## Magnéli phase tetravanadium heptoxide, gap: HSE06, wavelength: 589, thickness: 100
r²SCAN+U with independent particles and HSE06's gap results
variation of the optical absorption onset with polarisation: 0.13 eV
optical absorption coefficient α at 589 nm: 20.09 per μm
theoretical maximum solar cell efficiency for a film 100 nm thick: 23.8 %
IPA optical dielectric constant: 7.71

## Bi₃OSe₃ in #176
r²SCAN, with independent particles results
193 nm k value of the film: 1.21
193 nm refractive index (RI) of the film: 0.90
thickness for OD 3 at 193 nm: 93 nm

## ZnLa₂BaO₅ in #140
DD-r²SCANH with spin-orbit coupling results
computed band gap: 5.47 eV
experiment: optical gap = 4.7 eV (roughly, from a Tauc plot for an indirect gap, at an unstated temperature, by diffuse reflectance, on a powder)

## Mg₃Ba₂F₁₀ in #12
r2SCAN results
r2SCAN phonon thermal conductivity in the a direction at 300 K from Boltzmann transport theory: 1.77 W/m-K
b-axis lattice thermal conductivity at 300 K from the Boltzmann transport equation with r2SCAN: 1.85 W/m-K
c-axis κ_lat at 300 K from first-principles Boltzmann transport (r²SCAN): 1.43 W/m-K
κ-weighted median phonon MFP (r2SCAN, BTE, 300 K): 9.8 nm
average LTC at 300 K excluding isotope scattering, from r2SCAN Boltzmann transport calculations: 1.70 W/m-K
fractional four-phonon contribution to the inverse lifetime of heat-carrying phonons at 300 K from Boltzmann transport theory at the r2SCAN level: 16.0 %

## Pd₂Ca₃ in #139
r²SCAN+rVV10 results
ωp,a: 3.65 eV
b-axis plasma energy ħω_p: 3.65 eV
plasma frequency along the c axis: 4.43 eV
intraband plasma frequency maximised over crystal directions: 4.43 eV

## ordered HgTe₀.₂₅Se₀.₇₅ in #215
r²SCAN+rVV10 results
heat of formation: -0.20 eV/atom

## K2ZnSi2O6 in C2221
r²SCAN+rVV10 results
shear modulus μ: 33 GPa
Young's modulus E: 85 GPa

## Hf2CBi in P63/mmc
the Boltzmann equation for a metal (r²SCAN, scaled by Ziman's formula, with PBEsol's spin-orbit correction) results
ρph(77 K) from Ziman's formula (r2SCAN, with any SOC correction): 4.29 μΩ·cm

## chalcopyrite SnBeAs₂
HSE06+D3 results
computed band gap: 1.26 eV

## V₂Pt₄O₉ in #15, temperature: 300, grain: 20, mass of: Pt, mass: 58.7
Boltzmann equation in r²SCAN+U, with Pt's mass set to 58.7 results
remark: without scattering by spins
orientation-averaged phonon thermal conductivity at 300 K from the Boltzmann transport equation using r²SCAN+U and a modified mass for one element: 6.39 W/m-K
maximum directional κ_lat at T = 300 K from the phonon BTE with r²SCAN+U force constants and an artificial mass for one element: 7.53 W/m-K
minimum over directions of the lattice thermal conductivity κl at 300 K from r2SCAN+U Boltzmann transport with mass substitution on one element: 5.40 W/m-K
max/min anisotropy of κ_lat at 300 K from the r2SCAN+U phonon BTE with mass substitution on one element: 1.39
average isotopically pure lattice thermal conductivity at 300 K (BTE, r2SCAN+U, atomic mass of one element modified): 6.40 W/m-K
lattice thermal conductivity along the a axis at 300 K from the Boltzmann transport equation using r²SCAN+U, with the mass of one element altered: 6.73 W/m-K

## HfNbC2 in R-3m
r2SCAN results
bulk modulus B: 280 GPa

## FeCuNa₂O₄ in #10
HSE06 results
computed band gap: 0.00 eV

## Bi₄Pr₅Te in #87
r2SCAN results
polarised reflectance contrast ΔR at 633 nm: 0 points

## Mn₄BaCl₁₂ in #204
r²SCAN+U+rVV10 results
bulk modulus B: 30 GPa

## MgCaBaP₂ in #156, temperature: 300
Boltzmann equation in r²SCAN results
directionally averaged lattice contribution to the thermal conductivity at 300 K (DFT, r2SCAN): 2.73 W/m-K
κ_lat along the lowest-conductivity axis (T = 300 K, BTE, r²SCAN): 2.51 W/m-K
ratio of maximum to minimum directional lattice thermal conductivity at 300 K from the Boltzmann transport equation with the r2SCAN functional: 1.13
⟨Γ/ω⟩ (phonon BTE, r2SCAN, 300 K): 2.62 %
ratio of coherence conductivity κc to total lattice thermal conductivity κL at 300 K (BTE with the r2SCAN functional): 3.76 %

## SbTe₃(101) in #123
r²SCAN+rVV10 results
γ_surf: 0.29 J m⁻²

## Sm2(CN2)3 in C2/m
r2SCAN results
maximum directional lattice thermal conductivity at 300 K from the Boltzmann transport equation with r2SCAN: 11.28 W/m-K

## ZrGeO4 in I41/a
r²SCANh results
high-frequency dielectric constant: 4.31
lowest optical phonon frequency at Γ: 173 cm⁻¹
highest zone-centre vibrational frequency including the LO shift: 850 cm⁻¹

## titanium triselenide (TiSe₃) in #11
r2SCAN results
r2SCAN electron-phonon coupling constant λ at a doping of 0.1 holes per atom: 0.91
logarithmic average phonon frequency ω_log at 0.1 holes per atom in r2SCAN: 12.7 meV
superconducting Tc from an anisotropic r2SCAN calculation at a hole concentration of 0.1 per atom: 9.2 K
r2SCAN superconducting transition temperature at a doping of 0.1 holes per atom: 8.7 K

## Ta₈BaO₁₄ in #55
r2SCAN results
heat of formation: -2.84 eV/atom

## InTh₂(332) in #140
r2SCAN results
work function φ: 3.53 eV

## Zr₄YO₉ in #1
r²SCAN with independent particles and HSE06's gap results
variation of the optical absorption onset with polarisation: 0.16 eV
IPA optical dielectric constant: 6.30
theoretical maximum solar cell efficiency for a film 30 nm thick: 11.7 %
optical absorption coefficient α at 589 nm: 12.50 per μm

## Ni₂ScGe(101̄2) in #194, no spin
r2SCAN results
work function φ: 3.88 eV

## Mo₃MgS₄(010) in #2
r²SCAN+rVV10 results
IP: 4.91 eV